cubic K2PtBr6 (space group Fm-3m) was studied in r2SCAN+D3, where its cell volume per atom equals 29.9 Å^3/atom. Experimentally, K2PtBr6 (Fm-3m) has a volume of 30.80 Å³/atom (diffraction).

Within DFT-HSE06, Tc7MoLi9O32 (space group Cm, monoclinic) is found to have a calculated band gap of 2.01 eV.

AlPbB2O5F (space group Pmn2_1, orthorhombic) was studied in DFT-PBE, where its ρ_calc equals 4.78 g cm⁻³, its E_compound − E_competing phases equals 29 meV atom⁻¹ and its E_coh per atom equals 5.99 eV/atom.

Within DFT-r2SCAN, InLaSrO4 (space group C2/m, monoclinic) is found to have a calculated minimum direct band gap of 3.42 eV.

MoGa3O6 (space group R-3, rhombohedral) was studied in r2SCAN+U, where its largest atom-resolved magnetic moment equals 1.67 Bohr magnetons, its magnetisation μ0M equals 0.00 T and its min(E_non-FM) − EFM equals -422 meV per magnetic atom.

ordered Rb0.5K1.5PtC2 (space group P-3m1, trigonal) was studied in DFT-HSE06, where its calculated band gap equals 1.67 eV.

CaSiN2 (space group I-42d) was studied in r2SCANh, where its calculated band gap equals 5.29 eV. Experimentally, CaSiN2 (Pbca) has an optical gap of 4.5 eV (at an unstated temperature, by diffuse reflectance).

GaLiSi2O6 clinopyroxene (space group C2/c, monoclinic) was studied in DFT-r2SCAN, where its cell volume per atom equals 10.2 Å^3/atom. Experiment gives GaLiSi2O6 (C2/c) a volume of 10.12 Å³/atom (298 K, diffraction).

Within r2SCAN+rVV10, Eu3PbS4 (space group Cmmm, orthorhombic) is found to have a ρ_calc of 6.44 g cm⁻³, an E_compound − E_competing phases of 17 meV atom⁻¹, an E_coh per atom of 4.85 eV/atom and a DOS at EF of 0.18 per eV per atom.

Within DFT-PBE, SnHf4B4S (space group P-6m2, hexagonal) is found to have a cell volume per atom of 13.7 Å^3/atom.

ZrTi2N3I3 (space group Pmmn) was studied in r2SCAN+rVV10, where its cell volume per atom equals 22.0 Å^3/atom.

Ar2NaIF6 (space group Fm-3m, cubic) was studied in DFT-r2SCAN, where its cell volume per atom equals 17.6 Å^3/atom.

Within r2SCAN+rVV10, AuHgI3 (space group Cc, monoclinic) is found to have a calculated band gap of 1.88 eV.

Within r2SCAN+U, CrGdO4 (space group I4_1/amd, tetragonal) is found to have a ρ_calc of 5.56 g cm⁻³ and an E_compound − E_competing phases of -6 meV atom⁻¹.

Within DFT-r2SCAN, HfSr2SiO6 (space group Fm-3m, cubic) is found to have a ΔHf of -3.38 eV/atom.

Within DFT-r2SCAN, AlPdHf (space group Pnma, orthorhombic) is found to have a cell volume per atom of 17.3 Å^3/atom.

Within r2SCAN+rVV10, NbAgCs2S4 (space group I-4, tetragonal) is found to have a ρ_calc of 3.93 g cm⁻³, an E_compound − E_competing phases of 75 meV atom⁻¹ and an E_coh per atom of 4.13 eV/atom.

Within r2SCAN linear response, mean field, Zn2MnAs2 (space group P-4m2, tetragonal) is found to have a molecular-field Néel point from a linear-response calculation of 405 K.

Within DFT-r2SCAN, Sn2Tl2S5 (space group R3, rhombohedral) is found to have a ρ_calc of 4.92 g cm⁻³, an E_compound − E_competing phases of 57 meV atom⁻¹ and an E_coh per atom of 3.27 eV/atom. In experiments on Sn2Tl2S5 (monoclinic, C2/c), the density is 5.73 g/cm³ (calculated from lattice parameters, X-ray).

Tl2TaWO6 (space group Imma) was studied in r2SCAN+U, where its ΔHf equals -2.18 eV/atom.

LuSBr (space group Pmmn, orthorhombic) was studied in r2SCANh, where its cell volume per atom equals 29.7 Å^3/atom.

Within DFT-r2SCAN, Rh2PaLu (space group Fm-3m, cubic) is found to have a ΔHf of -0.73 eV/atom.

Rb2ZrF6 (space group P-3m1) was studied in DFT-r2SCAN, where its ΔHf equals -3.68 eV/atom.

VCuOF5 (space group P4, tetragonal) was studied in r2SCAN+U+rVV10, where its cell volume per atom equals 13.1 Å^3/atom.